Simulation summary

In in I-43d, (001) surface, 3.9-Å-thick slab by GGA-PBEsol => DOS within ~0.2 eV of E_F 1.016 states/eV per atom
HfZrSi2O8 in I-4, point defect Ge_{Si} (site 1 of 2), 1/4 substitution by vdW-DF (remark: doubtful: it includes the strain energy of another functional's geometry) => substitutional energy 3.6 eV
GeCrTe3 in R-3, 2D form, 2L by LDA+U => magnetic moment 0.6 μB per atom
pyrite-type PtBi2 in Pa-3 by GGA-PBEsol => cell volume per atom 25 A^3/atom [experiment: volume = 25.08 Å³/atom (diffraction)]
InAlS3 in R3c, point defect Sb_{S}, 1/18 substitution by PBE+D3(BJ) (remark: doubtful: it includes the strain energy of another functional's geometry) => substitutional energy 3.0 eV
MnP2SnS6 in C2, sheet, 1 layer by LDA (remark: doubtful: it includes the strain energy of another functional's geometry) => heat of formation -0.3 eV/atom
Ni3Cu in I4/mmm, (100) surface, 3.5 Å film by MEAM (force field) => surface formation energy 1.7 J/m^2
CoCu3 in P4/mmm, (110) surface, 3.5-Å-thick slab by GGA-PBEsol => magnetic moment 0.5 μB per atom
InSe in R3m, sheet, 3 layers by HSE03 => CBM depth below vacuum 4.4 eV [experiment: InSe (layered, R3m): electron affinity = 4.45 eV (few layers)]
HfTaSi in Amm2 by GGA-PBE => calculated VBM–CBM gap 0.0 eV
SnGeSb4Te8 in Cm, sheet, 1 layer by PBE+D3(BJ) (remark: doubtful: the gap is so narrow that the bands may be inverted) => electron effective mass 0.10 m₀
TiSe in P63/mmc by GGA-PBEsol => unit-cell parameter a 3.358 Å, c-axis length 6.754 Å, theoretical density 6.388 g/cm3, average distance from each atom to its closest neighbor 2.571 Å, minimum nearest-neighbour distance 2.571 Å [experiment: a = 3.571, c = 6.301 Å (B8_1)]
YAlSi in Cmcm, neutral Y-on-Al antisite, 36-atom cell by GGA-PBE => DOS within ~0.4 eV of E_F 0.368 states/eV per atom
TaNb5C2N4 in Cm by PET-OMat-S (machine-learned potential) => bulk modulus 279 GPa
CaMg2Sb2 in P-3m1, (10-11) surface, 14.2-Å-thick slab by r²SCAN => calculated VBM–CBM gap 1.2 eV
Ge2Si in P3m1, point defect Ga_{Si} (site 3 of 4), 1/12 substitution by PET-OMAD-S (machine-learned potential) => substitutional energy 0.0 eV
TaPt3S2Se6 in Pm, point defect Sb_{S} (next to 2 Pt and 1 Ta), 1/6 substitution by PET-OMat-S (machine-learned potential) (remark: doubtful: it includes the strain energy of another functional's geometry) => substitutional energy 1.0 eV
AgCuAl2 in Pmmm, (110) surface, 4.1-Å-thick slab by LDA (remark: doubtful: it includes the strain energy of another functional's geometry) => surface formation energy 1.4 J/m^2
SnPb3S4 in Pm-3m by WC (remark: doubtful: it includes the strain energy of another functional's geometry) => E_mix (ref. PbS and SnS, both Fm-3m) 5.706 meV per atom
SiGe3C2O2S2 in P1 by GGA-PBE => Si–neighbour distance averaged over the 2 closest atoms 1.735 Å
Pb4CdSe5 in I4/mmm, Al substituting for Pb (site 1 of 2), 12.5% Al by GGA-PBEsol => calculated energy separation between the highest filled and lowest empty states 0.000 eV
CsPbI2Cl in P4/mmm by PET-OMAD-S (machine-learned potential) => Θ_D (elastic) 111.6 K
orthorhombic MgSiN2 in Pna21, point defect Zn_{Mg}, 1/8 substitution by vdW-DF-C09 (remark: doubtful: it includes the strain energy of another functional's geometry) => substitutional energy 1.5 eV
MgCl2 in Pmma, 2D form, 3L by r2SCAN+D3(BJ) => harmonic mean of the directional hole effective masses 1.074 m₀
NaHg2 in P6/mmm, (10-10) surface, 13.5-Å-thick slab by revPBE => surface formation energy 0.7 J/m^2
In2GaAlSb4 in P3m1, (11-20) surface, 8.9-Å-thick slab by GGA-PBEsol => CBM depth below vacuum 3.9 eV
hcp Cu in P63/mmc, neutral N interstitial, 36-atom cell by GGA-PBEsol => DOS within ~0.4 eV of E_F 0.285 states/eV per atom
SnSiO4 in Cmmm, N substituting for O (4-fold site), under +3% of biaxial strain in the (010) plane ({110} on the underlying tetragonal axes), 6.25% N by GGA-PBE => net μ_spin per cell 1 μ_B, largest atomic spin magnetic moment 0.583 μ_B
Nb2WMoS8 in Pmm2, point defect Bi_{Nb} (site 1 of 2), 25% Bi-doped by rev-vdW-DF2 => DOS within ~0.4 eV of E_F 0.430 states/eV per atom
TaNbSe3 in P21/m, (010) surface, 5.2-Å-thick slab by GGA-PBE => surface formation energy 0.7 J/m^2
CoPd2Ni3 in Amm2, (010) surface, 3.7-Å-thick slab by GGA-PBE => magnetic moment 0.8 μB per atom
Co3Pd4 in C2/m, (100) surface, 5.2 Å film by GGA-PBEsol => DOS within ~0.2 eV of E_F 1.206 states/eV per atom, spin polarization near the Fermi level -79.14 %, largest atomic spin magnetic moment 1.994 μ_B